{"formula": "orthorhombic gallium orthotantalate", "sg": "#33", "xc": "DFT-r2SCAN", "remark": "without LO-TO splitting", "highest Γ-point phonon frequency [cm^-1]": 850}
{"formula": "tetragonal K4CdV5O15Cl", "sg": "#75", "xc": "DFT-r2SCAN", "remark": "without LO-TO splitting", "highest Γ-point phonon frequency [cm^-1]": 1037}
{"formula": "CuAl2Si2O7F2", "sg": "Pnma", "xc": "DFT-r2SCAN", "remark": "without LO-TO splitting", "highest Γ-point phonon frequency [cm^-1]": 1047}
{"formula": "Pr2NCl3", "sg": "Ibam", "xc": "DFT-r2SCAN", "remark": "has imaginary modes; without LO-TO splitting", "highest Γ-point phonon frequency [cm^-1]": 611}
{"formula": "trigonal potassium dithionate", "sg": "#150", "xc": "DFT-r2SCAN", "remark": "has imaginary modes; without LO-TO splitting", "highest Γ-point phonon frequency [cm^-1]": 1270}
{"formula": "BaNiCr2O8", "sg": "R-3", "xc": "r2SCAN+U", "remark": "without LO-TO splitting", "highest Γ-point phonon frequency [cm^-1]": 951}
{"formula": "trigonal K2Li4UO6", "sg": "#164", "xc": "DFT-r2SCAN", "remark": "has imaginary modes; without LO-TO splitting", "highest Γ-point phonon frequency [cm^-1]": 739}
{"formula": "pseudo-hollandite RbCr5Se8", "xc": "DFT-r2SCAN", "remark": "without LO-TO splitting", "highest Γ-point phonon frequency [cm^-1]": 295}
{"formula": "Mg2SiO4", "sg": "Cmc21", "observed": "Mg2SiO4 (spinel, Fd-3m): highest zone-centre phonon = 837 cm⁻¹ (powder, micro-Raman)", "xc": "DFT-r2SCAN", "remark": "without LO-TO splitting", "highest Γ-point phonon frequency [cm^-1]": 899}
{"formula": "monoclinic Y2Cu2O5", "sg": "#12", "xc": "DFT-r2SCAN", "remark": "without LO-TO splitting", "highest Γ-point phonon frequency [cm^-1]": 641}
{"formula": "MgPSeS2", "sg": "C2/m", "xc": "r2SCAN+rVV10", "remark": "without LO-TO splitting", "highest Γ-point phonon frequency [cm^-1]": 567}
{"formula": "Cs2UO2Se2", "sg": "C2/m", "xc": "r2SCAN+rVV10", "remark": "without LO-TO splitting", "highest Γ-point phonon frequency [cm^-1]": 814}
{"formula": "orthorhombic HgGeS", "sg": "#59", "xc": "r2SCAN+rVV10", "remark": "has imaginary modes; without LO-TO splitting", "highest Γ-point phonon frequency [cm^-1]": 305}
{"formula": "orthorhombic ordered Mg0.25Cd0.75Te", "sg": "#38", "xc": "r2SCAN+rVV10", "remark": "without LO-TO splitting", "highest Γ-point phonon frequency [cm^-1]": 256}
{"formula": "CaNi2O4", "sg": "P2/c", "xc": "r2SCAN+U", "remark": "without LO-TO splitting", "highest Γ-point phonon frequency [cm^-1]": 669}
{"formula": "CrB-type strontium monogermanide", "xc": "DFT-r2SCAN", "remark": "without LO-TO splitting", "highest Γ-point phonon frequency [cm^-1]": 193}
{"formula": "MnSiO3", "sg": "Pbcn", "xc": "r2SCAN+U", "remark": "without LO-TO splitting", "highest Γ-point phonon frequency [cm^-1]": 1106}
{"formula": "triclinic NaGdCl4", "sg": "#2", "xc": "r2SCAN+rVV10", "remark": "without LO-TO splitting", "highest Γ-point phonon frequency [cm^-1]": 275}
{"formula": "Na2NpGeO6", "sg": "P42/m", "xc": "DFT-r2SCAN", "remark": "has imaginary modes; without LO-TO splitting", "highest Γ-point phonon frequency [cm^-1]": 859}
{"formula": "triclinic Ca2La2MgTi3O12", "sg": "#1", "xc": "DFT-r2SCAN", "remark": "without LO-TO splitting", "highest Γ-point phonon frequency [cm^-1]": 773}
{"formula": "orthorhombic Cs2Ag2ZrTe4", "sg": "#21", "xc": "r2SCAN+rVV10", "remark": "without LO-TO splitting", "highest Γ-point phonon frequency [cm^-1]": 230}
{"formula": "trigonal NiAs2O6", "sg": "#162", "xc": "r2SCAN+U", "remark": "without LO-TO splitting", "highest Γ-point phonon frequency [cm^-1]": 751}
{"formula": "orthorhombic hafnium pentatelluride", "sg": "#63", "xc": "r2SCAN+rVV10", "remark": "without LO-TO splitting", "highest Γ-point phonon frequency [cm^-1]": 210}
{"formula": "InS", "sg": "I4/mmm", "observed": "InS (Pnnm): highest zone-centre phonon = 317.6 cm⁻¹ (single crystal, 300 K, Raman scattering)", "xc": "DFT-r2SCAN", "remark": "has imaginary modes; without LO-TO splitting", "highest Γ-point phonon frequency [cm^-1]": 300}
{"formula": "rhombohedral SrAl2As2", "sg": "#166", "xc": "r2SCAN+rVV10", "remark": "without LO-TO splitting", "highest Γ-point phonon frequency [cm^-1]": 430}
{"formula": "monoclinic BaSrPdO3", "sg": "#12", "xc": "DFT-r2SCAN", "remark": "without LO-TO splitting", "highest Γ-point phonon frequency [cm^-1]": 568}
{"formula": "YBi2InO6", "sg": "P21/c", "xc": "DFT-r2SCAN", "remark": "without LO-TO splitting", "highest Γ-point phonon frequency [cm^-1]": 559}
{"formula": "monoclinic C8H10N2", "sg": "#14", "xc": "r2SCAN+rVV10", "remark": "without LO-TO splitting", "highest Γ-point phonon frequency [cm^-1]": 3092}
{"formula": "orthorhombic gallium(III) arsenate", "sg": "#20", "xc": "DFT-r2SCAN", "remark": "without LO-TO splitting", "highest Γ-point phonon frequency [cm^-1]": 955}
{"formula": "rhombohedral La6IrO12", "sg": "#148", "xc": "DFT-r2SCAN", "remark": "without LO-TO splitting", "highest Γ-point phonon frequency [cm^-1]": 673}
{"formula": "monoclinic ordered ZnTe0.5S0.5", "sg": "#8", "xc": "DFT-r2SCAN", "remark": "without LO-TO splitting", "highest Γ-point phonon frequency [cm^-1]": 305}
{"formula": "tetragonal cadmium(II) selenide", "sg": "#136", "xc": "r2SCAN+rVV10", "remark": "has imaginary modes; without LO-TO splitting", "highest Γ-point phonon frequency [cm^-1]": 197}